Calculated properties

ordered In₀.₂₅Ga₀.₇₅N in P3m1, -3% uniaxial strain along [0001], other dimensions held / mBJ / calculated lowest direct band-gap energy E_dir 2.020 eV [expt.: In0.25Ga0.75N (alloy, wurtzite, P63mc): band gap = 2.71 eV (film, spectroscopic ellipsometry)]
BaBi₂Te₄, 2D slab / DFT (PBEsol) / mean distance to the closest neighbouring atom 3.168 angstrom / out-of-plane distance between the outermost atoms 11.67 angstrom / a-axis lattice constant 4.481 angstrom / ⟨d_NN⟩ (Ba site, 6-fold coordination) 3.406 angstrom
ordered MoS₀.₅Se₁.₅ in P3m1, +1.5% biaxial strain in the (0001) plane / PBE+D3(BJ) / a-axis lattice constant 3.294 angstrom / c lattice constant 12.48 angstrom / mass density 6.523 g/cm^3 / mean distance to the closest neighbouring atom 2.497 angstrom / distance from molybdenum to the closest atom in its first coordination shell 2.424 angstrom / largest Mo–ligand distance in the first coordination shell 2.540 angstrom
ordered In₀.₅Al₀.₅N in P3m1, +1% uniaxial strain along [0001] / DFT (PBE) / calculated VBM–CBM gap 0.8 eV [expt.: In0.5Al0.5N (alloy, wurtzite, P63mc): optical gap = 2.56 eV (film, sputtered on sapphire, degenerate n-type 10^20-10^21 cm-3, Burstein-Moss shifted)]
Ba₂RuSnO₆ in Fm3̄m / MACE-MPA-0 (machine-learned potential) / K_0 129 GPa
BaGaBO₃Cl₂ in P6₃/m / DFT (PBEsol) / effective mass of electrons 0.49 m0
Zn₃InAlO₆ in R3m, at 2.5 GPa / DFT (PBEsol) / calculated VBM–CBM gap 0.2 eV
ScCu₂GaO₄ in P3̄m1 / WC / calculated lowest direct band-gap energy E_dir 1.500 eV
ordered W₀.₂₅Mo₀.₇₅S₀.₂₅Se₁.₇₅, 2D slab, +1% biaxial strain in its plane / SevenNet-0 (machine-learned potential) / elastic strain energy 2.604 meV per atom / average in-plane stress (tensile positive) 1.297 N/m
HfCoNiSi₂ in C2 / DFT (PBEsol) / average volume per atom 13 Å^3/atom
BaSr3F8 in Pm-3m / DFT (PBEsol) / effective mass of electrons 0.51 m0
La2YAlO6 in C2/m / r2SCAN meta-GGA / heat of formation -3.7 eV per atom